Computed values

SiTe2O8 [P2/c] by HSE06 → volume 12.9 Å³/atom
AlBe$_3$CuO$_5$ [#160] by r²SCAN → volume 8.0 Å³/atom
orthorhombic InS [Pnnm] by HSEsol → volume 23.5 Å³/atom; vs experiment: volume 23.29 Å³/atom (diffraction)
Al5Nb3O12 [P63/m] by r²SCAN → volume 9.9 Å³/atom
Ga$_2$Te$_5$ [#14] by r²SCAN+rVV10 → volume 33.5 Å³/atom
SnGa$_2$CdSb$_4$ [#82] by r²SCAN+rVV10 → volume 31.3 Å³/atom
La$_3$Ge$_6$N$_{11}$ [#100] by r²SCAN → volume 14.2 Å³/atom
Lu2ZnS4 [P63mc] by r²SCAN → volume 22.5 Å³/atom
Cu$_2$GeTe$_3$ [#62] by r²SCAN → volume 27.8 Å³/atom
Ti7Ta4N12 [C2/m] by r²SCAN → volume 10.2 Å³/atom
CuSi2BAs4 [I-42m] by r²SCAN → volume 18.6 Å³/atom
Zr$_4$CdN$_6$ [#12] by PBEsol → volume 13.1 Å³/atom
vacancy-ordered double perovskite SnCs$_2$Cl$_6$ [#225] by r²SCAN → volume 32.0 Å³/atom; vs experiment: volume 30.77 Å³/atom (diffraction)
Ga$_3$InSb$_4$ [#215] by r²SCAN → volume 30.4 Å³/atom
HoCuAsO [P4/nmm] by r²SCAN → volume 16.0 Å³/atom
Pt2Ag [P63/mmc] by r²SCAN → volume 15.8 Å³/atom